Simulation summary

* monoclinic Hf$_{4}$N$_{7}$NbZr$_{2}$ (space group No. 12): GGA-PBE mean atomic volume 11.7 Å³/atom
* orthorhombic C$_{4}$Ge$_{3}$Si$_{7}$ (space group No. 44): MACE-MPA-0 (machine-learned potential) min. optical phonon freq. at Γ (imag. as negative) 71.29 cm⁻¹
* orthorhombic GaInTe$_{2}$ (space group No. 23), under biaxial strain of -1.2% in the (001) plane: PET-MAD-S 1.6 (machine-learned potential) E$_{strained}$ − E$_{unstrained}$ 1.348 meV/atom, mean in-plane stress (negative in compression) -0.588 GPa
* tetragonal Cd$_{2}$HgS$_{3}$ (space group No. 119), under biaxial strain of -1% in the (001) plane: LDA (VWN) calculated smallest valence-to-conduction band gap at the same k-point 0.243 eV
* cubic BaBrI (space group No. 216): HSE calculated bandgap energy 5.23 eV [experiment: BaBrI (Pnma): optical gap 5.3 eV (78 K)]
* orthorhombic CaS$_{3}$ (space group No. 25): GGA-PBE ΔE$_{f}$ -0.82 eV/atom
* hexagonal K$_{6}$MnO$_{4}$ (space group No. 186): r²SCAN highest spin magnetic moment among all atomic sites 4.360 μ_B
* monoclinic AsF$_{4}$N$_{2}$P (space group No. 8): PBE+D3(BJ) mean nearest-neighbour distance 1.635 Å, β (conventional cell) 90.16 degrees
* rocksalt SeY, under biaxial strain of -1.2% in the (001) plane: r²SCAN N(E) within ~0.2 eV of E$_{F}$ 0.476 states/eV per atom, Fermi velocity averaged over the Fermi surface 8.694 10⁵ m/s, E$_{strained}$ − E$_{unstrained}$ 5.004 meV/atom, mean in-plane stress (negative in compression) -2.872 GPa
* orthorhombic FeTa (space group No. 65): PET-OMat-S (machine-learned potential) mean atomic volume 14.5 Å³/atom
* monoclinic CoNi$_{2}$PtSi$_{4}$ (space group No. 6): revPBE ΔE$_{f}$ -0.52 eV/atom
* orthorhombic AgAu$_{2}$ (space group No. 63), under biaxial strain of -0.5% in the (001) plane: GGA-PBE N(E) within ~0.2 eV of E$_{F}$ 0.291 states/eV per atom, E$_{strained}$ − E$_{unstrained}$ 0.294 meV/atom, mean in-plane stress (negative in compression) -0.577 GPa